Simulation summary

| Compound | Symmetry | Case | Functional | Remark | ΔH_f [eV/atom] | experiment |
|---|---|---|---|---|---|---|
| ordered ScAs0.25P0.75 | #221 | - | PBEsol | - | -1.5 | - |
| Pt3SSe2Te3 | P3m1 | - | PBE+D3(BJ) | - | -0.4 | - |
| AuCuSn2 | P-6m2 | - | MACE-MPA-0 (machine-learned potential) | - | -0.1 | - |
| HfScW2VMo | Cm | - | r2SCAN | - | 0.0 | - |
| ScInGaN3 | P3m1 | - | MACE-MPA-0 (machine-learned potential) | - | -0.6 | - |
| Zr2HfSe6 | #148 | 2D sheet, 1 layer | PET-OMat-S+D3(BJ) (machine-learned potential) | - | -1.2 | - |
| MoO3 | #129 | - | PBEsol | - | -2.0 | MoO3 (orthorhombic MoO3 type, Pnma): formation enthalpy = -180.3 kcal/mol (298 K) |
| ZrZnO3 | #12 | - | PBE | - | -2.6 | - |
| PtSeTe | #156 | - | rev-vdW-DF2 | doubtful: it includes the strain energy of another functional's geometry | -0.3 | - |
| 2H-SiC | - | - | PET-OMAD-S (machine-learned potential) | - | -0.3 | SiC (F-43m): formation enthalpy = -73.1 kJ/mol (give or take 0.033, at 298 K) |
| Hg5CdS6 | #157 | - | r2SCAN | - | -0.3 | - |
| AgLi3Pt2H4 | #5 | - | PBEsol | - | -0.3 | - |
| NbSnS4 | P2/m | - | LDA | doubtful: it includes the strain energy of another functional's geometry | -0.8 | - |
| PdNiGe2 | P21/m | - | PBE | doubtful: it includes the strain energy of another functional's geometry | -0.3 | - |
| ZnLaCsTe3 | #63 | - | PET-MAD-S 1.6 (machine-learned potential) | - | -1.4 | - |
| ScSbSeTe2 | #160 | - | LDA | doubtful: it includes the strain energy of another functional's geometry | -0.8 | - |